{"compound": "CuReO4", "space_group": "I41cd", "lab value": "bulk modulus = 26 GPa (295 K, synchrotron X-ray diffraction in a diamond anvil cell with helium)", "method": "PBEsol", "B0 [GPa]": 44}
{"compound": "FeO", "space_group": "I4/mmm", "lab value": "FeO (cubic wustite, Fm-3m): bulk modulus = 155 GPa (single crystal, 298 K, adiabatic, nonstoichiometric Fe_xO, ultrasonic)", "method": "PBEsol", "remark": "not the ground state", "B0 [GPa]": 176}
{"compound": "Zn4Pb3SiAs8", "space_group": "C2", "method": "PET-OMAD-S (machine-learned potential)", "B0 [GPa]": 55}
{"compound": "In2B4AsPSb4", "space_group": "Cm", "method": "PET-OMAD-S (machine-learned potential)", "B0 [GPa]": 54}
{"compound": "BiCuO2", "space_group": "R-3m", "method": "MACE-MPA-0 (machine-learned potential)", "B0 [GPa]": 84}
{"compound": "MgTiHgGa", "space_group": "Pmmm", "method": "vdW-DF-C09", "B0 [GPa]": 98}
{"compound": "MgTiIrAl", "space_group": "F-43m", "method": "r2SCAN", "B0 [GPa]": 162}
{"compound": "Ba3Zn2Pb2Ge2", "space_group": "Cm", "method": "MACE-MPA-0 (machine-learned potential)", "B0 [GPa]": 33}
{"compound": "AuGa", "space_group": "P21/m", "system": "on the lattice of AuAl", "method": "r2SCAN", "B0 [GPa]": 122}
{"compound": "Ir5NiSe8", "space_group": "F-43m", "method": "MACE-MPA-0 (machine-learned potential)", "B0 [GPa]": 116}
{"compound": "LaY4AlO9", "space_group": "Cm", "method": "SevenNet-0 (machine-learned potential)", "B0 [GPa]": 108}
{"compound": "Cs2AuBi", "space_group": "Cmcm", "method": "HSE06", "B0 [GPa]": 12}